DFT results

crystal  symmetry  case  theory  result  experiment
Mo₅Hf  P4/mmm  -  PET-OMat-S (machine-learned potential)  formation energy from the elements -0.05 eV/atom  -
W₅Mo₄  P3̄m1  -  PBEsol  cell volume per atom 15.5 Å³ per atom  -
tantalum metal (Ta)  Im3̄m  biaxially strained by -1% in the (111) plane  optB86b-vdW  cell volume per atom 17.8 Å³ per atom  unstrained Ta (Im-3m): volume 18.01 Å³/atom (diffraction)
Sn₂Li₂AgCsS₄  Cm  -  PBEsol  frequency of the lowest Γ-point optical mode (negative values denote imaginary frequencies) 30.94 1/cm; mean high-frequency relative permittivity 5.857; zero-frequency electronic refractive index (directional average) 2.420  -
Tl4As3Bi  P-43m  -  MACE-MPA-0 (machine-learned potential)  longitudinal sound speed in the polycrystalline material 2.236 km s⁻¹; transverse acoustic velocity vT in polycrystalline form 0.815 km s⁻¹; Debye temperature from elastic constants 85.03 K  -
Al₂Ga₂BP₅  R3m  (101̄0) plane strained biaxially by +1.5%, remaining dimensions unchanged  mBJ  calculated minimum direct energy gap 1.462 eV  -
AuK₂Cs₃Sb₂  R3̄m  -  PBEsol  frequency of the lowest Γ-point optical mode (negative values denote imaginary frequencies) 34.92 1/cm; mean high-frequency relative permittivity 7.419; zero-frequency electronic refractive index (directional average) 2.724  -
HgMgSe₂  R3m  -  r2SCAN  formation energy from the elements -0.85 eV/atom  -